First-principles data

crystal  space group  system  expt.  functional  remark  result
Mg₂Si₂PSbAs₂  No. 5  +1.5% biaxial strain in the (001) plane  -  rSCAN  -  calculated band gap 1.28 eV
MgSiPAs  No. 24  -  -  PBEsol  without LO-TO splitting  highest zone-center phonon 464 cm⁻¹
KTlPdClBr3  Pm  -  -  r2SCAN  -  formation energy -1.20 eV per atom
Cd3Hg2Zn3S8  P3m1  -  -  PBEsol  -  volume 22.7 Å³ per atom
MoSbAs  C2/m  -  -  HSE06  -  calculated band gap 0.00 eV
Hf₃SnO₈  No. 12  -  -  HSE06  -  mean distance from the Sn site to its 6 nearest neighbours 2.069 Å
L12 TiIr₃  -  -  volume 14.36 Å³/atom (diffraction)  SevenNet-0 (machine-learned potential)  -  volume 14.6 Å³ per atom
dolomite-type CdMgC2O6  R-3  -  volume 10.30 Å³/atom (diffraction)  LDA  -  volume 9.9 Å³ per atom